First-principles data

When Ba3CaBiI5 (space group Cmmm) is calculated with DFT-HSE06, the calculated least direct gap is 1.41 eV.

We ran DFT-PBE on Na2PtH4 (space group I4/mmm) and found that its energy of formation is -0.37 eV/atom.

When Na2ZrF6 (space group P-62m) is calculated with DFT-r2SCAN, the volume is 11.2 Å³/atom. Measurements on Na2ZrF6 (P21/c) find a volume of 13.34 Å³/atom (diffraction).

We ran r²SCAN+U on NiMn2(BO3)2 (space group Pnn2) and found that its energy of formation is -2.19 eV/atom.

We ran DFT-HSE06 on SnTe (space group Pnma) and found that its calculated least direct gap is 0.95 eV. As measured, SnTe (rock-salt, Fm-3m) has a band gap of 0.3 eV (0 K, direct).

We ran DFT-PBE on Sc3Al(BO3)4 (space group R32) and found that its density is 3.31 g/cm³, its energy above competing phases is 113 meV/atom and its cohesive energy is 6.74 eV/atom.

When ZnAl2S4 (space group Fd-3m) is calculated with DFT-PBE, the energy of formation is -1.03 eV/atom.

When Lu7Cr5O18 (space group P21/m) is calculated with r²SCAN+U (remark: the magnetic order is undecided), the largest atomic moment is 2.39 μB, the magnetisation is 0.00 T and the lead of parallel spins over the best other order is -13 meV per magnetic atom.

We ran DFT-r2SCAN on KCo4Se4 (space group Cmmm) and found that its density is 4.76 g/cm³, its energy above competing phases is 28 meV/atom, its cohesive energy is 3.77 eV/atom and its states at Fermi level is 0.40 per eV per atom.

We ran r²SCAN+rVV10 on TlCrS2 (space group R3m) and found that its volume is 20.4 Å³/atom. When it is measured, the volume is 19.80 Å³/atom (diffraction).

When Ac2Pt2Sn (space group P4/mbm) is calculated with DFT-PBE, the volume is 27.2 Å³/atom.

We ran DFT-HSE06 on rhombohedral BiAlO3 (space group R3c) and found that its calculated least direct gap is 4.02 eV.